crystal	symmetry	system	functional	remark	result	measured
L12 Cu3Au	-	Mg(Cu) defect, doped with 4.17% magnesium	r²SCAN+D3(BJ)	doubtful	electronic DOS in a window of about ±0.4 eV centered on the Fermi energy 0.288 states/eV per atom	-
CrSrF5	No. 15	F(i)^{0} defect, 28 atoms/cell	HSE06	-	calculated maximum gap around the Fermi energy 2.417 eV; calculated E_gap (HOMO-LUMO) 0.443 eV; net magnetic moment of the simulation cell (spin only) 11 μ_B; maximum atom-resolved spin moment 2.553 μ_B	-
Cu2SrO2	No. 141	In(Sr) defect, 1 of 6 replaced	HSE06	-	calculated maximum gap around the Fermi energy 2.580 eV; calculated E_gap (HOMO-LUMO) 0.000 eV	undoped Cu2SrO2 (I41/amd): band gap = 3.3 eV
IrRaNaH6	No. 216	O(i)^{0} defect, 36-atom cell, chemical potentials of the pure elements	r2SCAN	doubtful	E_f 2.42 eV	-
Sc5GaTe4	I4/m	(100) surface, 9.1 Å film	PBEsol	-	electronic DOS in a window of about ±0.2 eV centered on the Fermi energy 0.683 states/eV per atom	-
Al3Pd2Nb	No. 123	(101) facet, thickness t = 5.6 Å	HSE06	-	calculated band gap 0.00 eV	-
Nb5Ta2	-	(0001) film, ~13 Å thick ({111} of the parent cubic lattice)	WC	-	electronic DOS in a window of about ±0.2 eV centered on the Fermi energy 1.209 states/eV per atom	-
NbMnAs	P-62m	neutral Mn-on-As antisite (next to 3 Mn and 6 Nb), 27-atom cell	r2SCAN	not the ground state; doubtful	maximum atom-resolved spin moment 3.486 μ_B	-
Be2Si2As3P	No. 5	-	PBEsol	-	electron band mass 0.35 mₑ	-
rutile lead dioxide	-	(110) facet, thickness t = 7.1 Å	optB86b-vdW	-	EA 7.40 eV	-
B2 neptunium arsenide	-	(110) facet, thickness t = 7.3 Å	MS-PBEl	-	calculated band gap 0.00 eV	-
sodium bifluoride	No. 58	-	PBEsol	-	mean atomic volume 11.2 Å^3/atom	NaHF2 (R-3m): volume = 11.98 Å³/atom (diffraction)